We ran BLYP+D3(BJ) on Al3PAs2 (Imm2) and found that its computed minimum vertical band gap is 1.879 eV.
We ran DFT (PBEsol) on Al3PAsSb (P3m1, #156) and found that its computed minimum vertical band gap is 0.630 eV.
We ran HISS on LuInAl2O6 (P-3m1, #164) and found that its computed minimum vertical band gap is 5.857 eV and its orientationally averaged effective hole mass (harmonic average) is 1.554 m_0.
When ScBiO4 (P2/c, #13) is calculated with hybrid DFT (HSE06), the computed minimum vertical band gap is 2.612 eV.
When Al2CO (R-3m) is calculated with hybrid DFT (HSE06), the computed minimum vertical band gap is 1.764 eV.
When CaHfN2 (R-3m) is calculated with DFT (r2SCAN), the computed minimum vertical band gap is 1.693 eV.
When KNaBa2Br6 (R3, #146) (-0.75% biaxial strain in the (0001) plane) is calculated with evGW@r²SCAN, the computed minimum vertical band gap is 7.667 eV.
When MgCa2F6 (P-31m, #162) (+3% uniaxial strain along [0001]) is calculated with DFT (PBEsol), the computed minimum vertical band gap is 6.850 eV.
We ran evGW@r²SCAN on In2GaAl3As6 (C222, #21) and found that its computed minimum vertical band gap is 1.836 eV.
We ran DFT (r2SCAN) on rhombohedral aluminum carbide (+3.38% shear strain between [1-100] and [0001]) and found that its computed minimum vertical band gap is 2.380 eV.
We ran AM05+SOC on AgCuCo2O4 (P-6m2, #187) (on the lattice of AgCuFe2O4) and found that its computed minimum vertical band gap is 0.323 eV.
We ran evGW0@r²SCAN on MgCdHg2Se4 (I-42m) and found that its computed minimum vertical band gap is 0.995 eV.
We ran optB88-vdW on ZrSe2 (zirconium diselenide) (R-3m, #166) (-1.5% biaxial strain in the (0001) plane) (remark: doubtful: the gap is so narrow that the bands may be crossed or inverted) and found that its computed minimum vertical band gap is 1.006 eV. In experiments on unstrained ZrSe2 (P-3m1), the smallest direct gap is 1.61 eV.
When LaInS2 (R-3m) is calculated with HSE12, the computed minimum vertical band gap is 0.775 eV.
We ran hybrid DFT (HSE06) on Pb3ZnSe2Te2 (Amm2, #38) and found that its computed minimum vertical band gap is 1.090 eV.
We ran DFT (r2SCAN) on BaCu2S2 (I41/amd, #141) (-2% biaxial strain in the (001) plane) and found that its computed minimum vertical band gap is 1.793 eV. Experiment gives unstrained BaCu2S2 (α, Pnma) a band gap of 2.3 eV.
We ran DSH on wurtzite aluminum phosphide (-1% biaxial strain in the (0001) plane) and found that its computed minimum vertical band gap is 3.514 eV. As measured, unstrained AlP (zincblende, F-43m) has a smallest direct gap of 3.62 eV (300 K, excitonic gap, photoluminescence).
We ran r²SCAN0 on SrCa4CdSe6 (C2/m, #12) (-3.6% biaxial strain in the (010) plane) and found that its computed minimum vertical band gap is 3.958 eV.
We ran hybrid DFT (HSE06) on B4P3Sb (Amm2, #38) and found that its computed minimum vertical band gap is 1.243 eV.
When AgAuAl2O4 (P-6m2) (+1% uniaxial strain along [0001]) is calculated with DFT (r2SCAN), the computed minimum vertical band gap is 2.266 eV.
We ran M05 on Mg2Zn2S3Te (R3m, #160) (+1.5% biaxial strain in the (0001) plane, other dimensions held) and found that its computed minimum vertical band gap is 2.189 eV.
We ran PBEsol0 on LaInO3 (lanthanum indate) (P63/mmc, #194) (at 4 GPa) and found that its computed minimum vertical band gap is 4.703 eV.
When thortveitite (scandium disilicate) (C2/m, #12) (-0.5% uniaxial strain along [001]) is calculated with optB86b-vdW, the computed minimum vertical band gap is 4.566 eV.
When chalcopyrite silver gallium selenide (I-42d, #122) is calculated with r²SCANh, the computed minimum vertical band gap is 1.395 eV. Experimentally, AgGaSe2 (I-42d) has a band gap of 1.83 eV.
When InAl5N4Sb2 (R3, #146) (on the lattice of InAl5N4As2) is calculated with HSE12, the computed minimum vertical band gap is 1.761 eV.
When inverse perovskite Ca3SnO is calculated with r²SCAN0, the computed minimum vertical band gap is 1.139 eV.
We ran AM05 on Ba4Cd2Sb3P (Cm, #8) and found that its computed minimum vertical band gap is 0.745 eV.
When InAl2NP2 (I-4m2, #119) (-1.5% uniaxial strain along [001]) is calculated with TPSSh, the computed minimum vertical band gap is 1.051 eV.
We ran HSE12+SOC on AcScSO6 (P312, #149) and found that its computed minimum vertical band gap is 4.773 eV.
We ran DSH on Rb2AcLaSe4 (P2/m, #10) and found that its computed minimum vertical band gap is 3.940 eV.
We ran hybrid DFT (HSE06) on Si2CN4 (Aea2) (-0.5% biaxial strain in the (001) plane) and found that its computed minimum vertical band gap is 5.856 eV.
We ran HSE06+D3(BJ) on ZrSnPtS6 (P3m1, #156) (+1.5% shear strain between [11-20] and [1-100]) and found that its computed minimum vertical band gap is 1.857 eV, its energy difference ΔE with respect to the unstrained lattice is 0.941 meV/atom and its shear component of the stress tensor is 0.999 GPa.